thallium bismuth sulfide (TlBiS2) (R-3m, #166), under 4 GPa pressure; r2SCAN; volume: 25 Å^3/atom [experiment: TlBiS2 (R-3m) at ambient pressure: volume = 26.59 Å³/atom (295 K, diffraction)]
Au2 Bi1 In2 (P3m1, #156); revPBE; DOS within ~0.2 eV of EF: 0.419 states/eV per atom
Ca1 Li1 Ni1 P2 (I-4m2, #119); PBE (remark: doubtful: it includes the strain energy of another functional's geometry); E_form: -0.8 eV atom⁻¹
Hg1 K1 Na1 Te2 (P-4m2, #115); PET-OMAD-S (machine-learned potential); stiffness matrix element C44: 4.78 GPa; Poisson's ratio (Hill): 0.386; polycrystalline longitudinal elastic wave velocity vl: 2.574 km/s; transverse sound velocity vt of the polycrystalline aggregate: 1.109 km/s; Debye temperature from elastic constants: 112.6 K
Hg4ZnSe5 (R3m), -0.5% biaxial strain in the (0001) plane; BLYP; energy relative to the unstrained structure: 0.494 meV atom⁻¹; average in-plane stress (tensile positive): -0.456 GPa
Al1 As4 B1 Ga2 (P3m1, #156), -4.5% [1-100] uniaxial strain; PET-OMAD-S (machine-learned potential) (remark: without LO-TO splitting); maximum zone-center phonon frequency (no LO-TO splitting): 602 cm-1
B1 cesium bromide, (001) plane strained biaxially by -4.5%, remaining dimensions unchanged; PBE+D4; energy relative to the unstrained structure: 24.31 meV atom⁻¹; average in-plane stress (tensile positive): -2.026 GPa
InAl7N8 (Cm), -0.8% uniaxial strain along [100]; PET-OMat-S (machine-learned potential); energy relative to the unstrained structure: 0.630 meV atom⁻¹; uniaxial normal stress (compression negative): -2.257 GPa